Computed values

HfSi5N8 (I-4), +3% biaxial strain in the (001) plane | B3PW91 | calculated band gap 4.91 eV
Co2MnPd (P4/nmm) | DFT (PBEsol) | elastic constant C11 277.0 GPa | elastic constant C12 132.8 GPa | elastic constant C13 163.0 GPa | elastic constant C33 249.5 GPa | elastic constant C44 131.0 GPa | Poisson's ratio (Hill average) 0.298
Ti₄Sn₃SrO₁₂ (Amm2), 16 GPa | B1WC | calculated smallest direct gap 1.806 eV
ZnHg₂CdTe₄ (I-4), ε_biax = -1.6% in the (001) plane | WC (remark: doubtful: the gap is so narrow that the bands may be crossed or inverted) | calculated smallest direct gap 0.129 eV
GaHgSbSe (R3m), in the HgGaSbTe lattice | r2SCAN meta-GGA | elastic constant C44 18.13 GPa | Poisson's ratio (Hill average) 0.217 | longitudinal speed of sound in a polycrystal 3.101 km/s | transverse speed of sound in a polycrystal 1.865 km/s | elastic Debye temperature 193.5 K
trigonal Cr₅S₆ | PBEsol+DMFT (remark: not the ground state) | largest lasting moment of a d shell in the paramagnet 3.962 μB | largest instantaneous moment of a d shell 4.096 μB
alpha-quartz GeO2 (P3121) | r2SCAN meta-GGA | volume 13.6 Å³ per atom; vs measured: volume = 13.54 Å³/atom (298 K, diffraction)
Mg₂SSe (I-42d) | vdW-DF2 | elastic constant C33 63.44 GPa | elastic constant C44 29.64 GPa | Poisson's ratio (Hill average) 0.316 | longitudinal speed of sound in a polycrystal 5.385 km/s | transverse speed of sound in a polycrystal 2.795 km/s | elastic Debye temperature 316.2 K
CdPbSe₂ (P3m1), 8 GPa | r2SCAN meta-GGA (remark: doubtful) | electron effective mass 0.76 electron masses
Sn₂In₇ (P-31m) | DFT (PBEsol) | formation energy 0.01 eV per atom
Cu2CaSiSSe3 (Cm) | DFT (PBEsol) | lowest optical phonon at the zone centre (negative if imaginary) 32.53 cm⁻¹
Bi₃SbSe₂Te₄ (Pm) | r2SCAN+D3(BJ) | onset of strong absorption (10 per μm) 1.324 eV | reflectance at 589 nm 58.73 % | refractive index at 589 nm 6.105 | refractive index at 193 nm 0.956 | extinction coefficient at 193 nm 1.082
Ge₃S₄Te₂ (P3m1) | v2-sregTM | calculated band gap 0.00 eV
AlAg₂BaSe₄ (I-42m) | vdW-DF-cx (remark: doubtful: it includes the strain energy of another functional's geometry) | formation energy -0.89 eV per atom
CrNb₃ZrN₅ (Imm2) | PBEsol+SOC | magnetic moment 0.15 μB per atom
Sn₂Cu₂Ce (I4/mmm) | HSE06 hybrid DFT | volume 21.5 Å³ per atom